DFT results

Within r2SCAN, Cu3Au-type Pt$_3$Cr is found to have a cell volume per atom of 15 Å^3/atom. In the lab, Pt3Cr (Pm-3m) shows a volume of 14.52 Å³/atom (diffraction).

2H-WS2 [P63/mmc] was studied in rev-vdW-DF2, where its cell volume per atom equals 18 Å^3/atom. As measured, it has a volume of 17.68 Å³/atom (diffraction).

Within r2SCAN+D4, Sb$_3$AsTe$_3$ [R$\bar{3}$m, No. 166] is found to have a cell volume per atom of 31 Å^3/atom.

Within r2SCAN+rVV10, HfMnBr$_6$ [P$\bar{3}$1c, No. 163] is found to have a cell volume per atom of 30 Å^3/atom.

Mg3MoO6 [R-3] was studied in r2SCAN+U, where its cell volume per atom equals 11 Å^3/atom.

Within r2SCAN+rVV10, Bi$_{16}$Ge$_{16}$RuTe$_{47}$ [P1, No. 1] is found to have a cell volume per atom of 33 Å^3/atom.

Within r2SCAN+rVV10, ordered Ge$_{0.875}$Si$_{0.125}$ [P$\bar{4}$3m, No. 215] is found to have a cell volume per atom of 22 Å^3/atom.

Zn$_4$Ni$_3$Li$_2$ [P$\bar{3}$m1, No. 164] was studied in r2SCAN, where its cell volume per atom equals 12 Å^3/atom.

Within r2SCAN+rVV10, magnesium metaphosphate [C2/c, No. 15] is found to have a cell volume per atom of 12 Å^3/atom.

BeZn$_7$Te$_8$O$_{32}$ [C2, No. 5] was studied in r2SCANh, where its cell volume per atom equals 11 Å^3/atom.

Sc3BO6 [Pnma] was studied in HSE06+D3, where its cell volume per atom equals 11 Å^3/atom.

Within r2SCAN, VCu$_2$KSe$_4$ [Ama2, No. 40] is found to have a cell volume per atom of 25 Å^3/atom. In the lab, it shows a volume of 24.37 Å³/atom (293 K, diffraction).

Mg$_4$TeSe$_2$S [P$\bar{4}$m2, No. 115] was studied in r2SCAN, where its cell volume per atom equals 27 Å^3/atom.

Bi$_3$LiS$_5$ [C2/m, No. 12] was studied in r2SCAN+rVV10, where its cell volume per atom equals 24 Å^3/atom.

Sn$_3$CuGe$_8$Te$_{12}$ [Cm, No. 8] was studied in r2SCAN+rVV10, where its cell volume per atom equals 29 Å^3/atom.

Al$_4$In$_4$Cu$_8$OTe$_{15}$ [P1, No. 1] was studied in HSEsol, where its cell volume per atom equals 27 Å^3/atom.